First-principles data

Q: What does a hydrogen-like model (on r²SCAN's band mass) give for interstitial H in AgCuHgSnS4 in I-4 (remark: a hydrogen-like estimate)?
A: The donor ionisation energy (EC − ED) is 0.00 eV and the depth of the deepest CTL from the closest band edge is 0.00 eV.

Task: estimate the r²SCAN result for the (0001) surface plane of Sc3HfHgB7 in P-3.
Answer: workfunction 4.29 eV

Q: What does r²SCAN+D4 give for the (101) surface plane of SbSeBr in Pnma?
A: The VBM depth below vacuum is 6.03 eV.

Task: estimate the HSEsol result for Tl2ZrO3 in Cmcm.
Answer: average volume per atom 18.3 A^3/atom

Task: estimate the r²SCAN+rVV10 result for GdBi10CrGe12Te36 in C2.
Answer: density 6.38 g/cm3, energy relative to competing phases 9 meV per atom and cohesive energy per atom 3.12 eV atom⁻¹

Task: estimate the r²SCAN+rVV10 result for CsRbHf4Zr4N10 in Pmc21.
Answer: G 103 GPa and modulus of elasticity in tension 259 GPa

Task: estimate the r²SCAN+rVV10 result for PbAu7TcSb7F48 in P-1.
Answer: bulk modulus K 23 GPa

Q: What does r²SCAN give for CoGe in P-62m (no spin)?
A: The E_f is -0.07 eV atom⁻¹.

Q: What does r²SCAN give for cubic perovskite AgMgF3 in Pm-3m?
A: The average volume per atom is 12.0 A^3/atom.

Task: estimate the HSE06 result for CdSiN2 in I-42d.
Answer: theoretical band gap 3.02 eV

Task: estimate the r²SCAN result for Pd2AuCd in P4/mmm.
Answer: average volume per atom 16.5 A^3/atom

Task: estimate the G0W0@HSE06 result for rhombohedral SnTe (start: HSE06).
Answer: min. Eg^dir (G0W0, HSE06 start) 0.39 eV and smallest vertical gap relative to the band gap Eg, both from HSE06-based G₀W₀ 0.00 eV
In experiments on SnTe (rock salt, Fm-3m), the band gap is 0.18 eV.

Q: What does HSE06 give for HgGa4As4Se in R3m?
A: The theoretical direct band gap is 0.99 eV and the theoretical band gap including spin-orbit coupling is 0.86 eV.

Q: What does r²SCAN give for the (11-26) surface of calcite LuBO3 in R-3c?
A: The specific surface energy is 1.10 J/m2.

Task: estimate the G0W0@r²SCAN result for Rb2LiTaO4 in C2221.
Answer: lowest direct Eg^QP (G0W0 from r2SCAN) 6.52 eV and ΔEg (direct minus fundamental, G0W0 from r²SCAN) 0.00 eV

Task: estimate the a learned potential, on a structure that the potential relaxed and DFT didn't result for KBaHfWO6 in F-43m.
Answer: mean atomic volume of the structure optimised with a machine-learned potential and not with DFT 13.25 A^3/atom, ΔEf with both energy and relaxation from an ML potential instead of DFT -2.989 eV atom⁻¹ and machine-learned force field energy above the hull of competing phases (MLFF-optimised geometry, not optimised by DFT) 45 meV per atom

Q: What does r²SCAN+rVV10 give for LiScTe2 in R-3m?
A: The density is 4.95 g/cm3, the energy relative to competing phases is 16 meV per atom and the cohesive energy per atom is 4.09 eV atom⁻¹.

Task: estimate the HSE06 result for MgBe3S4 in I-42m.
Answer: theoretical direct band gap 4.06 eV, density 2.31 g/cm3 and energy relative to competing phases 67 meV per atom

Q: What does RPBE give for the (0001) surface plane of hcp Co (slab: large)?
A: The Ead of N using RPBE is -0.10 eV, the *NH adsorption energy ΔE from RPBE is 0.18 eV and the E_ads(N) − E_ads(NH) (RPBE) is -0.28 eV.

Q: What does r²SCAN give for InZr3S6 in P-31m?
A: The density is 3.57 g/cm3, the energy relative to competing phases is 13 meV per atom, the cohesive energy per atom is 5.32 eV atom⁻¹ and the DOS at EF is 0.35 per eV per atom.

Q: What does r²SCAN+rVV10 give for Li2GdSiN3 in C2/m?
A: The average volume per atom is 12.4 A^3/atom.

Task: estimate the r²SCAN result for InTiS2 in R-3m.
Answer: bulk modulus K 47 GPa

Q: What does r²SCAN give for the (0001) surface plane of Li3Mg2Ni2 in R-3m (no spin)?
A: The workfunction is 2.78 eV.

Task: estimate the rev-vdW-DF2 result for Mo2Te3 in P21/m.
Answer: average volume per atom 25.8 A^3/atom

Task: estimate the HSE06 result for AgAl3As2S2 in Pmc21.
Answer: theoretical band gap 2.44 eV

Task: estimate the r²SCAN+rVV10 result for the (20-21) surface plane of NiAs-type RhTe.
Answer: specific surface energy 0.72 J/m2

Q: What does r²SCAN+rVV10 give for BaSr4O5 in R-3m?
A: The average volume per atom is 17.6 A^3/atom.

Q: What does HSE06 give for Cs4GeTe4 in P-43n?
A: The theoretical direct band gap is 2.38 eV and the theoretical band gap including spin-orbit coupling is 2.23 eV.

Q: What does r²SCAN give for the (100) surface plane of antiperovskite La3AlN?
A: The specific surface energy is 0.87 J/m2.

Task: estimate the r²SCAN result for RbSc3O5 in R32.
Answer: E_f -3.41 eV atom⁻¹

Task: estimate the r²SCAN result for Li13Zn4N7 in R3m.
Answer: lowest energy change on exchanging the positions of two dissimilar atoms -0.36 eV

Task: estimate the r²SCAN result for the (010) surface plane of Ca9Lu2O12 in C2/m.
Answer: specific surface energy 1.54 J/m2